| crystal | space group | case | theory | result | measured |
|---|---|---|---|---|---|
| rutile O2V | No. 136 | biaxially strained by -2.4% in the (110) plane | DFT (PBEsol) | lattice constant a 4.505 Å; lattice constant c 2.738 Å; density 4.959 g/cm³; mean distance to the nearest neighbour 1.875 Å; shortest distance from O to its first shell of neighbours 1.860 Å; longest distance from O to its first shell of neighbours 1.921 Å | unstrained O2V (C4 (rutile type), P42/mnm): density = 4.65 g/cm³; unstrained O2V (rutile, P42/mnm): a = 4.555, c = 2.851 Å (metallic phase, above 340 K transition) |
| ordered Cd0.5Zn0.5Se | No. 156 | - | DFT (PBEsol) | lattice constant a 4.128 Å; lattice constant c 6.838 Å; density 5.523 g/cm³; mean distance to the nearest neighbour 2.493 Å; shortest distance from Cd to its first shell of neighbours 2.598 Å; longest distance from Cd to its first shell of neighbours 2.627 Å | - |
| ordered NbS0.5Se1.5 | No. 187 | biaxially strained by +0.5% in the (0001) plane | PBE+D3(BJ) | lattice constant a 3.415 Å; lattice constant c 24.72 Å; density 6.050 g/cm³; mean distance to the nearest neighbour 2.555 Å; shortest distance from Se to its first shell of neighbours 2.593 Å; longest distance from Se to its first shell of neighbours 2.611 Å | - |
| Ag2Mg | No. 63 | - | DFT (PBEsol) | lattice constant a 8.803 Å; lattice constant b 4.926 Å; lattice constant c 4.766 Å; density 7.714 g/cm³; mean distance to the nearest neighbour 2.814 Å; shortest distance from Mg to its first shell of neighbours 2.814 Å | - |
| rock-salt LaS | No. 225 | at 1 GPa | DFT (PBEsol) | lattice constant a 5.783 Å; density 5.872 g/cm³; mean distance to the nearest neighbour 2.891 Å; shortest distance from La to its first shell of neighbours 2.891 Å; longest distance from La to its first shell of neighbours 2.891 Å; change in volume -1.080 % | LaS (Fm-3m) at ambient pressure: density = 5.75 g/cm³ (293 K); LaS (fcc, Fm-3m) at ambient pressure: a = 5.852 Å |
| CsGeI2Br | Pmmm | - | DFT (PBE) | lattice constant a 4.478 Å; lattice constant b 5.546 Å; lattice constant c 8.190 Å; density 4.403 g/cm³; mean distance to the nearest neighbour 3.154 Å | - |
| h-MgO | P63/mmc | at 12 GPa | DFT (PBEsol) | lattice constant a 3.400 Å; lattice constant c 4.095 Å; density 3.265 g/cm³; mean distance to the nearest neighbour 1.963 Å; shortest distance from O to its first shell of neighbours 1.963 Å; longest distance from O to its first shell of neighbours 2.047 Å | MgO (periclase, Fm-3m) at ambient pressure: density = 3.6 g/cm³ (298 K) |
| Ni5CuAl6 | Cmmm | - | DFT (PBEsol) | lattice constant a 4.058 Å; lattice constant b 12.18 Å; lattice constant c 5.781 Å; density 6.033 g/cm³; mean distance to the nearest neighbour 2.475 Å; shortest distance from Cu to its first shell of neighbours 2.505 Å | - |
| AlCu2Ni | No. 65 | biaxially strained by -1.5% in the (010) plane | DFT (PBE) | lattice constant a 5.008 Å; lattice constant b 7.290 Å; lattice constant c 2.675 Å; density 7.234 g/cm³; mean distance to the nearest neighbour 2.504 Å; shortest distance from Al to its first shell of neighbours 2.504 Å | - |
| Ge3MnNi2Ti3 | No. 38 | - | DFT (PBE) | lattice constant a 3.660 Å; lattice constant b 10.92 Å; lattice constant c 6.358 Å | - |
| Na2OSb2Ti2 | No. 139 | biaxially strained by +3.6% in the (110) plane | DFT (PBE) | lattice constant a 4.170 Å; lattice constant c 17.46 Å; density 4.396 g/cm³; mean distance to the nearest neighbour 2.608 Å; shortest distance from Sb to its first shell of neighbours 2.923 Å; longest distance from Sb to its first shell of neighbours 3.665 Å | unstrained Na2OSb2Ti2 (I4/mmm): a = 4.144, c = 16.561 Å |
| Al3Cu3Ir2 | No. 187 | - | DFT (PBE) | lattice constant a 4.219 Å; lattice constant c 7.692 Å; density 9.188 g/cm³; mean distance to the nearest neighbour 2.472 Å; shortest distance from Al to its first shell of neighbours 2.436 Å; longest distance from Al to its first shell of neighbours 2.777 Å | - |